First-principles data

formula & space group & system & observed & theory & remark & result \\
\hline
orthorhombic V2SSe3 & Pmn21, no. 31 & +3% (001) biaxial strain & - & rev-vdW-DF2 & doubtful: the average over energy may be far from the value at the Fermi level itself, and can even change the other way & density of states within about 0.4 eV of the Fermi level 0.699 states/eV per atom \\
orthorhombic In3GaAl2P6 & C222, no. 21 & - & - & SevenNet-l3i5 (machine-learned potential) & without LO-TO splitting & top optical phonon 395 cm-1 \\
tetragonal Zr8In4Cd3Ga & I4/mmm, no. 139 & -0.5% [001] uniaxial strain & - & rMS-RPBEl & - & calculated band gap 0.00 eV \\
C14 Laves phase TiCr2 & - & - & - & DFT (PBEsol) & - & calculated band gap 0.00 eV \\
triclinic C18H10Cl2O2Se2 & P-1, no. 2 & pressure: 4 GPa & - & r²SCAN+rVV10 & - & calculated band gap 1.07 eV \\
monoclinic MgCd3ZnS3Se2 & Cm, no. 8 & Cm ordering, 42% unlike pairs & - & HISS & - & calculated band gap 2.58 eV \\
Bi2Ir2O7 & Fd-3m & +0.8% uniaxial strain along [111] & unstrained Bi2Ir2O7 (Fd-3m): band gap 0 eV (a metal, no gap) & r2SCAN meta-GGA & - & calculated band gap 0.00 eV \\
tetragonal Cu6TaVTe8 & P-4m2, no. 115 & - & - & r2SCAN meta-GGA & - & mean electron mass 1.26 m_e \\
cubic Ba6SnO8 & Fm-3m, no. 225 & under biaxial strain of +3% in the (001) plane, other dimensions fixed & - & HSE06 hybrid DFT & doubtful: two programs disagree under PBEsol & energy relative to the unstrained cell 18.68 meV/atom \\
hexagonal Zr4NiGaN2 & P-6m2, no. 187 & - & - & PET-OMat-S (machine-learned potential) & - & volume 15.6 Å³/atom \\
C3H5NTe2 & P-1 & at 2 GPa & - & r²SCAN+D3(BJ) & - & hole mass (harmonic mean over directions) 1.262 m_e \\
rhombohedral CaPS3 & R-3, no. 148 & - & - & r²SCAN+D3(BJ) & - & volume 23.4 Å³/atom \\
tetragonal NaIn3As2Se2 & P-4m2, no. 115 & - & - & SG4 & doubtful: the gap is so narrow that the bands may be inverted & mean electron mass 0.05 m_e \\
Co7Ru & I4/mmm & - & - & r2SCAN meta-GGA & - & density of states within about 0.2 eV of the Fermi level 0.884 states/eV per atom; spin polarisation near the Fermi level -71.52 %; largest spin moment on one atom 2.019 μB \\
ilmenite-type ZnGeO3 & R-3 & - & - & DFT-LDA & - & hole mass (harmonic mean over directions) 2.229 m_e \\
Sn7Ge6Si & R3m & - & - & PET-MAD-S 1.6 (machine-learned potential) & - & shear modulus (Hill average) 25.41 GPa; Young's modulus (Hill average) 65.27 GPa; elastic constant C11 87.60 GPa; elastic constant C12 34.27 GPa; elastic constant C13 28.58 GPa; elastic constant C33 95.54 GPa \\
monoclinic V2MoSeTe5 & Cm, no. 8 & - & - & r²SCAN+rVV10 & - & volume 25.1 Å³/atom \\
tetragonal Mg5CrNi2O8 & P4/mmm, no. 123 & - & - & r²SCAN+rVV10 & - & energy of formation -2.42 eV/atom \\
HfMoZr2Si4 & Pmmm & - & - & HSE06 hybrid DFT & without LO-TO splitting & top optical phonon 389 cm-1 \\
monoclinic ScAg2BiS4 & P2/m, no. 10 & - & - & r2SCAN meta-GGA & - & energy of formation -0.84 eV/atom \\
orthorhombic In3GaAs4 & Amm2, no. 38 & +1.5% (001) biaxial strain & unstrained In3GaAs4 (alloy, F-43m): band gap 0.57 eV (13 K, photoluminescence) & HSE06 hybrid DFT & - & calculated band gap 0.35 eV \\
NaBaZnSb & F-43m & - & - & DFT-LDA & - & volume 28.8 Å³/atom \\
Rh2Cu4Al9 & P-3m1 & - & - & r2SCAN meta-GGA & - & density 5.229 g/cm³; mean distance to the nearest neighbour 2.463 Å; lattice constant a 4.139 Å; lattice constant c 15.05 Å; mean distance from the Rh site to its 11 nearest neighbours 2.607 Å \\
orthorhombic V3TeSe & Cmcm, no. 63 & - & - & DFT-LDA & doubtful: it includes the strain energy of another functional's geometry & energy of formation -0.36 eV/atom \\